Calculated properties

Crystal, Symmetry, Case, Method, Remark, Result, experimental value
BaVH6, R-3, -, GAM, doubtful, theoretical E_gap 0.00 eV, -
MnP-type PdGe, -, -, r2SCAN, -, V/N 16.1 A^3/atom, volume 15.75 Å³/atom (diffraction)
B2 ScAg, -, -, r2SCAN, -, lattice parameter a 3.418 Å; crystallographic density D_x 6.357 g cm⁻³; average distance from each atom to its closest neighbor 2.960 Å, a = 3.412 Å (experimental lattice constant quoted from earlier work)
Lu6PdIn2, "P-62m, No. 189", -, PET-OMat-S (machine-learned potential), -, lowest Γ-point phonon frequency excluding acoustic modes (imaginary reported as negative) 48.36 cm⁻¹, -
VSe, "P6_3/mmc, No. 194", +1% biaxial strain in the (0001) plane, HSE06, not the ground state; doubtful, theoretical E_gap 1.24 eV, -
SrGe2Br6, "C2/m, No. 12", -, rev-vdW-DF2, -, electron effective mass 0.61 m0, -
Pt3Ni4, "Immm, No. 71", spins alternating (010) planes, PBEsol, -, electronic density of states near the Fermi level (within about 0.4 eV) 1.791 states/eV per atom; largest local spin magnetic moment μ_spin 0.494 μB; E − E(FM start) 25.57 meV per Ni atom, -
TiMoTaC3, "C2/m, No. 12", -, PET-OMat-S (machine-learned potential), -, formation enthalpy -0.53 eV atom⁻¹, -